h-boron nitride, biaxially strained by -1.5% in the (0001) plane by rev-vdW-DF2 → cell volume per atom 9 Å³/atom [measured: unstrained BN (P63/mmc): volume = 9.04 Å³/atom (diffraction)]
La2 Lu1 O6 Y1 (space group Pm, no. 6) by DFT-PBE → cell volume per atom 15 Å³/atom
Ga1 Si1 V6 (space group Pm-3, no. 200) by LAK → cell volume per atom 14 Å³/atom
Co2 Pd1 Pt1 Si4 (space group Pm, no. 6) by PET-OMat-S (machine-learned potential) → cell volume per atom 13 Å³/atom
O8 Si2 Sr2 Zr1 (space group P4bm, no. 100) by SevenNet-l3i5 (machine-learned potential) → cell volume per atom 15 Å³/atom
TaAl5 (space group P6322) by DFT-PBEsol → cell volume per atom 16 Å³/atom
C3 Hf8 N3 (space group Cm, no. 8), Cm configuration, 50% heteroatomic pairs by SevenNet-0 (machine-learned potential) → cell volume per atom 14 Å³/atom
h-BN-type magnesium oxide by DFT (LDA) → cell volume per atom 11 Å³/atom [measured: MgO (Fm-3m): volume = 9.35 Å³/atom (300 K, diffraction)]
Cu3 Ni2 (space group R-3m, no. 166), +2% [0001] uniaxial strain by EAM (force field) → cell volume per atom 12 Å³/atom
Ir1 Pt7 Si8 (space group Pm, no. 6), biaxially strained by +3% in the (100) plane by DFT-r2SCAN → cell volume per atom 15 Å³/atom
6H-silicon carbide, initial symmetry P63mc, configuration 2 by PBE+D3(BJ) → cell volume per atom 10 Å³/atom [measured: volume = 10.36 Å³/atom (6-layer polytype, diffraction)]
GaAlN2 (space group Pm) by PET-OMAD-S (machine-learned potential) → cell volume per atom 11 Å³/atom
Lu1 O7 Sc1 Si2 (space group C2/m, no. 12), C2 configuration, 67% heteroatomic pairs by DFT-r2SCAN → cell volume per atom 12 Å³/atom
Cl3 Cu1 Li2 (space group P-3m1, no. 164) by DFT-PBEsol → cell volume per atom 16 Å³/atom
Ga2 N1 P1 (space group P-6m2, no. 187) by rev-vdW-DF2 → cell volume per atom 18 Å³/atom
Cd4HgSe2Te3 (space group Imm2) by DFT-r2SCAN → cell volume per atom 33 Å³/atom
C1 Mo1 N1 Ti3 (space group Imm2, no. 44), +1.5% [010] uniaxial strain by DFT-r2SCAN → cell volume per atom 13 Å³/atom
zinc blende tungsten mononitride by DFT-r2SCAN → cell volume per atom 13 Å³/atom [measured: WN (P-6m2): volume = 10.23 Å³/atom (diffraction)]
bcc iron (space group Im-3m, no. 229) by DFT-PBEsol → cell volume per atom 11 Å³/atom [measured: volume = 11.77 Å³/atom (300 K, diffraction)]
ε-iron monosilicide (space group P213, no. 198), -4.5% [111] uniaxial strain by SevenNet-0 (machine-learned potential) → cell volume per atom 11 Å³/atom
LiIn (space group Fd-3m) by optB88-vdW → cell volume per atom 21 Å³/atom [measured: volume = 19.53 Å³/atom (diffraction)]
NdAuAl (space group P63/mmc) by MACE-MPA-0 (machine-learned potential) → cell volume per atom 23 Å³/atom
Ag2 Cu1 In1 (space group P3m1, no. 156) by MACE-MPA-0 (machine-learned potential) → cell volume per atom 18 Å³/atom
copper monosulfide (space group P42/mmc, no. 131), +0.5% [110] uniaxial strain by MACE-MPA-0 (machine-learned potential) → cell volume per atom 18 Å³/atom [measured: unstrained CuS (P63/mmc): volume = 17.01 Å³/atom (diffraction)]